- TaSe4 (P4/mcc): GGA-PBEsol calculated energy gap 0.00 eV
- (11-20) Sc<sub>2</sub>SnN surface (R-3m), film 6.5 angstroms in thickness: optB88-vdW (remark: doubtful: it includes the strain energy of another functional's geometry) surface energy σ 1.53 J/m2
- Rh<sub>6</sub>CoNiAl<sub>8</sub> (I4/mmm): MACE-MPA-0 (machine-learned potential) atomic volume 13.1 Å³ per atom
- SnPtS<sub>2</sub>Te<sub>2</sub> (Imm2), phosphorus incorporated on the tellurium sublattice (P<sub>Te</sub>) (next to 2 Pt and 1 Sn), 1 of 8 replaced: r²SCAN density of electronic states g(E) within roughly 0.4 eV on either side of the Fermi level 0.186 states/eV per atom
- Ge4Si (C2/m), (100) surface, 5.7 Å film, hydrogen-capped: HSE06@PBE calculated energy gap 2.47 eV [experiment: bulk Ge0.8Si0.2 (diamond, random alloy, Fd-3m): band gap = 0.85 eV (300 K)]
- KInS<sub>2</sub> (Pna2<sub>1</sub>): MACE-MPA-0 (machine-learned potential) atomic volume 29.9 Å³ per atom [experiment: KInS2 (C2/c): volume = 27.91 Å³/atom (diffraction)]
- TiMo3Ge7Si (Pm): r²SCAN density of electronic states g(E) within roughly 0.4 eV on either side of the Fermi level 0.385 states/eV per atom
- Zr<sub>3</sub>WN<sub>6</sub> (Cmc2<sub>1</sub>): HSE calculated largest E<sub>g</sub> near the Fermi energy 2.609 eV, calculated E<sub>LUMO</sub> − E<sub>HOMO</sub> 2.609 eV
- (10-10) Ti<sub>3</sub>Ni<sub>3</sub>GeSi<sub>2</sub> surface (P-62m), film 21.0 angstroms in thickness: vdW-DF2 work function 3.97 eV
- (100) MnCu<sub>4</sub>S<sub>5</sub> surface (I-4), film 12.1 angstroms in thickness: HSE density of electronic states g(E) within roughly 0.2 eV on either side of the Fermi level 0.266 states/eV per atom, spin polarization near E<sub>F</sub> 95.20 %, largest local spin magnetic moment μ<sub>spin</sub> 3.263 Bohr magnetons
- YGa<sub>3</sub>As<sub>2</sub>N<sub>2</sub> (Pmm2): r2SCAN+rVV10 density of electronic states g(E) within roughly 0.4 eV on either side of the Fermi level 0.107 states/eV per atom
- CsCl-type RhIn, manganese incorporated on the rhodium sublattice (Mn<sub>Rh</sub>), 1 of 16 replaced: r²SCAN ΔE<sub>sub</sub> 2.23 eV
- Ti<sub>5</sub>S<sub>4</sub> (I4/m), chlorine incorporated on the sulfur sublattice (Cl<sub>S</sub>), 1 of 12 replaced: LDA (remark: doubtful: it includes the strain energy of another functional's geometry) ΔE<sub>sub</sub> 1.05 eV
- Ti<sub>2</sub>InAl (P4/mmm): MACE-MPA-0 (machine-learned potential) atomic volume 17.5 Å³ per atom
- Sc<sub>3</sub>Au<sub>2</sub>Cu (P-3m1), hafnium incorporated on the scandium sublattice (Hf<sub>Sc</sub>) (next to 4 Au and 4 Cu), with 16.7% hafnium: r²SCAN cell parameter a 4.718 angstrom, length of lattice vector c 11.64 angstrom, avg. dopant–NN distance (8 neighbors) 2.848 angstrom, relative change in mean atomic volume -0.017 %
- TaMoSe<sub>2</sub>Te<sub>2</sub> (P3m1), neutral missing molybdenum atom (V<sub>Mo</sub>) (next to 3 Se and 3 Te), relative to the pure elements, supercell of 36 atoms: SCAN+rVV10 (remark: doubtful: it includes the strain energy of another functional's geometry) energy of formation 3.67 eV